DFT results

We ran r²SCAN+rVV10 on Li3Cu3SeS2 in Cmcm and found that its enthalpy of formation is -0.76 eV/atom.
We ran r2SCAN meta-GGA on Pd3PtI4Br4 in P21 and found that its enthalpy of formation is -0.33 eV/atom.
When Na3Mg3Sc3TeSe8 in Cm is calculated with r2SCAN meta-GGA, the enthalpy of formation is -1.65 eV/atom.
We ran HSE06 hybrid DFT on tin tantalum oxide (SnTa4O11) in P2/c and found that its enthalpy of formation is -2.73 eV/atom.
We ran r2SCAN meta-GGA on radium titanium oxide (RaTiO3) in P4mm and found that its enthalpy of formation is -3.29 eV/atom.
When Tl2TeCl6 in Fm-3m is calculated with r²SCAN+rVV10, the enthalpy of formation is -1.03 eV/atom.
When cesium bismuth antimonide (Cs2Bi3Sb) in R-3m is calculated with r2SCAN meta-GGA, the enthalpy of formation is -0.39 eV/atom.
When LaDy2BiThO4Te in P4mm is calculated with HSE06 hybrid DFT, the enthalpy of formation is -2.98 eV/atom.
When Rb2CdGeS4 in Pca21 is calculated with r²SCAN+rVV10, the enthalpy of formation is -1.02 eV/atom.
When titanium molybdenum silicide (TiMo2Si6) in Fmmm is calculated with r2SCAN meta-GGA, the enthalpy of formation is -0.43 eV/atom.
When yttrium magnesium aluminum carbide (YMg5Al9C10) in P1 is calculated with HSE06 hybrid DFT, the enthalpy of formation is -0.14 eV/atom.
We ran r2SCAN meta-GGA on scandium oxide (Sc8O7) in P4332 and found that its enthalpy of formation is -2.92 eV/atom.
We ran r²SCAN+U on Ti2O3 in Pbca and found that its enthalpy of formation is -3.13 eV/atom. As measured, Ti2O3 (R-3c) has a formation enthalpy of -1521 kJ/mol, or -3.153 eV/atom (298 K, Kubaschewski thermochemical tables).
We ran vdW-DF3-opt2 on Ti2Nb2C3Cl2 in R-3m and found that its enthalpy of formation is -1.15 eV/atom.
When scandium sulfide (Sc3S4) in Cmmm is calculated with r2SCAN meta-GGA, the enthalpy of formation is -2.21 eV/atom.
We ran r2SCAN meta-GGA on lithium magnesium mercury silicide (LiMg4HgSi) in P4/mmm and found that its enthalpy of formation is -0.22 eV/atom.
When Cu2Nb4O11 in Cc is calculated with r2SCAN meta-GGA, the enthalpy of formation is -2.43 eV/atom.
When strontium indium oxide (SrIn4O6) in Cmcm is calculated with r2SCAN meta-GGA, the enthalpy of formation is -1.73 eV/atom.
We ran r2SCAN meta-GGA on potassium sodium aluminum arsenide (KNa5AlAs3) in P-1 and found that its enthalpy of formation is -0.61 eV/atom.
We ran r²SCAN+U on Ca2V5O14 in P1 and found that its enthalpy of formation is -2.61 eV/atom.
We ran r²SCAN+rVV10 on intermetallic CdBi3 in Im-3m and found that its enthalpy of formation is 0.11 eV/atom.
We ran r2SCAN meta-GGA on LiAl3SiAs2 in P3m1 and found that its enthalpy of formation is -0.44 eV/atom.
We ran DFT (PBEsol) on Mg14Ti7O12N9 in P-3m1 and found that its enthalpy of formation is -2.32 eV/atom.
We ran r2SCAN meta-GGA on intermetallic Nb3Cu in Pm-3n and found that its enthalpy of formation is 0.07 eV/atom.
When Sm2GeO5 in C2/c is calculated with r2SCAN meta-GGA, the enthalpy of formation is -3.12 eV/atom.
We ran r2SCAN meta-GGA on hafnium titanium molybdenum oxide (HfTiMoO7) in Cmcm and found that its enthalpy of formation is -2.90 eV/atom.
We ran HSE06 hybrid DFT on TeO in P42/mmc and found that its enthalpy of formation is -0.02 eV/atom.
When Te2O5 (tellurium pentoxide) in P21/c is calculated with HSE06 hybrid DFT, the enthalpy of formation is -0.86 eV/atom.
We ran r2SCAN meta-GGA on yttrium platinum telluride (Y2PtTe2) in R-3m and found that its enthalpy of formation is -1.22 eV/atom.
When FeAu2AlO4 in C2/m is calculated with r²SCAN+U, the enthalpy of formation is -1.62 eV/atom.
When platinum vanadium oxide (Pt2VO6) in P2/m is calculated with r²SCAN+U, the enthalpy of formation is -1.30 eV/atom.
We ran PBE0 on lanthanum magnesium oxide (La2MgO4) in Cmce and found that its enthalpy of formation is -3.30 eV/atom.